Computed values

Task: estimate the DFT (LDA) result for α-cristobalite silica (P41212).
Answer: me* 0.53 m0
As measured, SiO2 (amorphous) has an electron mass of 0.5 m_e (film, tunnelling effective mass, thermally grown thin oxide, Fowler-Nordheim tunnelling).

Task: estimate the HSE06+D3(BJ) result for C38H22 (P21/c) (pressure: 1 GPa) (remark: doubtful).
Answer: me* 2.70 m0

Q: What does DFT (LDA) give for Ba2AuO2I (R-3m)?
A: The me* is 0.59 m0.

Q: What does DFT-HSE06 give for BaZrHf2O7 (C2) (on the lattice of BaZrTi2O7)?
A: The me* is 0.49 m0.

Q: What does rVV10 give for C30H12O4 (P-1) (pressure: 8 GPa)?
A: The me* is 1.83 m0.

Task: estimate the DFT-r2SCAN result for SrTaNO2 (Pmc21) ([010] axis strained uniaxially by +1%).
Answer: me* 0.66 m0

Q: What does DFT-r2SCAN give for Bi2S3 (P31c) (+1.6% biaxial strain in the (0001) plane)?
A: The me* is 0.27 m0.
Measurements on Bi2S3 (Pnma) find an electron mass of 0.76 m_e (polycrystal, 3.4e+19 carriers per cm³, 295 K).

Task: estimate the r2SCAN+rVV10 result for C18H10Cl2 (P-1) (at 2 GPa) (remark: doubtful).
Answer: me* 4.01 m0

Task: estimate the vdW-DF-C09 result for Ag3NbS2Se2 (Cmm2) (remark: doubtful).
Answer: me* 1.26 m0

Task: estimate the OFR2 result for K5Br4I (C2/m) (cell parameters taken from Tl5Br4I).
Answer: me* 0.39 m0

Task: estimate the HSE03 result for ScHI2 (R3m).
Answer: me* 0.98 m0

Task: estimate the DFT-r2SCAN result for NaHgSe (C2/m) (+2% uniaxial strain along [001]).
Answer: me* 0.36 m0